Simulation summary

PBEsol run on tetragonal HfO₂(100), 9.0 Å thick finished: ionization potential = 5.06 eV
r2SCAN run on zircon-type LaVO₄(110), 5.3 Å thick finished: electron affinity = 3.70 eV
PBEsol run on Ag₂CuAl₂(010) [#71], 5.9 Å thick finished: work function = 4.17 eV
r2SCAN run on AlN, Hᵢ⁰ defect, supercell of 48 atoms finished: calculated widest gap near the Fermi level = 2.416 eV, calculated gap between filled and empty levels = 1.698 eV [experiment: undoped AlN (wurtzite, P63mc): band gap = 6.0 eV (300 K)]
PBEsol run on ordered Sc₀.₆In₀.₄N [#12] finished: calculated widest gap near the Fermi level = 1.357 eV, calculated gap between filled and empty levels = 1.357 eV
PBE run on ordered W₀.₅Mo₀.₅Se₂, atomically thin sheet finished: ionization potential = 5.16 eV
HSE06@PBE run on ordered Hg₀.₅Zn₀.₅S(112̄0) [#156], 3.9 Å thick finished: calculated band gap = 3.24 eV
PET-MAD-S 1.6+D3(BJ) (machine-learned potential) run on ZrS₃ [#11] finished: shear modulus (Hill average) = 25.96 GPa, Young's modulus (Hill average) = 63.45 GPa, Poisson's ratio (Hill average) = 0.222
PBE+U run on Cd₅Zn₂S₇ [#160] finished: calculated widest gap near the Fermi level = 1.218 eV, calculated gap between filled and empty levels = 1.218 eV
LDA run on C [#69], atomically thin sheet, 4-layer-thick film finished: work function = 4.45 eV [experiment: C (P63/mmc): work function = 4.8 eV (film, 7 layers, Kelvin probe force microscopy in ultra-high vacuum)]
PBE run on ε-CoSi(001), 4.4 Å thick finished: mean distance to the nearest neighbour = 2.290 Å, distance between the film's outermost nuclei = 2.842 Å, shortest distance between two atoms = 2.278 Å
LDA run on ordered Zr₀.₂₅Ti₁.₇₅N [#38], V_Ti⁰ defect (site 3 of 4), supercell of 24 atoms finished: density of states within about 0.4 eV of the Fermi level = 0.661 states/eV per atom